rutile TiO$_{2}$, [001] axis strained uniaxially by +1% by LDA => average volume per atom 10 Å³ per atom; vs experiment: unstrained TiO2 (P42/mnm): volume 10.39 Å³/atom (300 K, diffraction)
Ru2Ni (P4/nmm) by LDA => average volume per atom 12 Å³ per atom